With MACE-MPA-0 (machine-learned potential), we obtain for Pb2SbPO6 in Fm-3m an average volume per atom of 13.1 Å³ per atom.
Calculations on a sheet of SiP (on the lattice of GeP) with LAK yield a calculated Eg (direct) of 2.270 eV.
With revPBE, we obtain for zincblende Si0.5Sn0.5 a calculated VBM–CBM gap of 0.22 eV.
Calculations on cubic SrRuO3 in Pm-3m, #221 with GGA-PBE (remark: doubtful: it includes the strain energy of another functional's geometry) yield a formation enthalpy of -1.74 eV per atom.
With GGA-PBE, we obtain for the hafnium vanadium oxide HfVO4 in P21/c, #14 (cell parameters taken from TiVO4) a density of electronic states g(E) within roughly 0.4 eV on either side of the Fermi level of 0.388 states/eV per atom, a spin polarisation near the Fermi level of 93.63 % and a maximum site-projected spin moment of 0.937 Bohr magnetons.
Calculations on the magnesium tantalum niobium oxide MgTaNbO6 in P-421m, #113 ((100) in-plane biaxial strain of -3%) with GGA-PBEsol yield a direction-averaged hole mass mh (harmonic mean) of 3.359 m_0, a strain energy Es of 17.51 meV per atom and an average in-plane stress (tensile positive) of -8.209 GPa.
With GGA-PBEsol, we obtain for the lead titanium oxide PbTiO3 in Amm2, #38 an electron effective mass m* of 0.81 m_0.
Calculations on WGeSi in I4mm (+3% biaxial strain in the (001) plane) with GGA-PBEsol yield a relative change in the (001) interplanar spacing of -1.121 %.
With rigid-ion Morse (force field), we obtain for Ni4SiGeO8 in F-43m, #216 an average volume per atom of 9.8 Å³ per atom.
Calculations on ordered W0.75Mo0.25Fe2 in P3m1, #156 with EAM (force field) yield an average volume per atom of 12.9 Å³ per atom.
With GGA-PBEsol, we obtain for MnGaS2I in P2/m, #10 an average volume per atom of 23.5 Å³ per atom.
With LDA, we obtain for the calcium mercury antimonide Ca2HgSb in Fm-3m, #225 ((111) in-plane biaxial strain of +2%) an average volume per atom of 26.0 Å³ per atom.
With PBE0@PBE, we obtain for the indium aluminum gallium nitride In2AlGaN4 in P3m1, #156 (uniaxially strained by +1.6% along [11-20], zero transverse strain) a calculated Eg (direct) of 2.281 eV.
Calculations on the Ti-Ni-Al compound TiNiAl2 in P3m1, #156 with SevenNet-l3i5 (machine-learned potential) (remark: without LO-TO splitting) yield an ω_max(Γ) of 368 1/cm.
With GGA-PBEsol, we obtain for InGa2N3 in I-4m2 (+2% biaxial strain in the (001) plane) a relative change in the (001) interplanar spacing of -2.358 %.
With MACE-MPA-0 (machine-learned potential), we obtain for hexagonal close-packed Cu an energy relative to bcc of -30.88 meV per atom.
With GGA-PBEsol, we obtain for NaO3Cl in P21/m, #11 (remark: without LO-TO splitting) an ω_max(Γ) of 957 1/cm. As measured, NaO3Cl (P213) has a highest zone-centre phonon of 984 cm⁻¹ (Raman).
Calculations on 2H-BaMnO3 in P63/mmc with GGA-PBE yield a net magnetic moment μ of 0.60 μB per atom.
Calculations on Bi8Se3P in P3m1, #156 with LDA yield a formation enthalpy of -0.08 eV per atom.
Calculations on In2S2Te in I41md, #109 with GGA-PBEsol yield an average volume per atom of 30.8 Å³ per atom.
With GGA-PBE, we obtain for the niobium manganese cobalt antimonide Nb2MnCoSb2 in R3m, #160 (uniaxial strain ε = -3% along [11-20]) an average volume per atom of 17.6 Å³ per atom.
Calculations on ordered SnS1.8Se0.2 in P3m1, #156 with HSE06@PBE yield a calculated VBM–CBM gap of 1.42 eV.
Calculations on WTi2SnS8 in C2/m (+2% uniaxial strain along [001]) with GGA-PBE yield a d_max from Ti to its first coordination shell of 2.453 angstrom and an avg. transverse strain εT of -0.384 %.
Calculations on the barium zirconium ruthenium oxide Ba2ZrRuO6 in C2/m, #12 (cell parameters taken from Sr2ZrRuO6) with WC yield a density of electronic states g(E) within roughly 0.2 eV on either side of the Fermi level of 0.255 states/eV per atom, a spin polarisation near the Fermi level of -88.88 % and a maximum site-projected spin moment of 1.309 Bohr magnetons.